How well do first-principles methods describe CsC4O3N2H4I (P-1)?

Volume. Calculations give 15.82 Å³/atom with r²SCAN. Measurements give 15.54 Å³/atom (293 K, diffraction).